formula; space group; case; theory; remark; largest atomic spin magnetic moment [μB]; measured
Hf2ZrMoO8; Amm2; -; PBEsol+U; -; 1.627; -
Li2Ni3AlO6; C2, monoclinic; -; r2SCAN; -; 1.580; -
R-MnO2; -; under biaxial strain of +3% in the (001) plane, other dimensions fixed; PBE+U; -; 2.983; unstrained MnO2 (rutile, P42/mnm): ordered moment 2.34 μB (for Mn, neutron scattering)
Cr3MnSi4; R3, rhombohedral; biaxially strained by -0.8% in the (0001) plane; LDA; doubtful; 0.186; -
Pb2TiMoO6; Fm-3m, cubic; -; PBE; doubtful; 0.468; -
Rb2Mn2NiO4; C2/c, monoclinic; -; PBE+U; -; 4.500; -
Sr2BiVO6; I4mm, tetragonal; -; PBE+U; -; 0.000; -
Na2InMnF8; Cmcm, orthorhombic; -; PBE+U; -; 3.830; -